[PW91] AgRu (space group P4/mmm, no. 123): mean density of states in a window of roughly ±0.2 eV centred on E_F = 1.375 states/eV per atom, average v_F = 3.722 10⁵ m/s
[vdW-DF-C09] BaH₂ (space group Pnma, no. 62): volume per atom = 17.9 Å³ per atom; vs experiment: volume 18.54 Å³/atom (diffraction)
[LDA] O₅TiW (space group Amm2, no. 38): maximum first-shell bond length around tungsten = 1.992 Å
[SevenNet-l3i5 (machine-learned potential)] CGe₃Si₂ (space group I-4m2, no. 119) (remark: without LO-TO splitting): highest phonon wavenumber at q = 0 (without LO–TO splitting) = 525 cm-1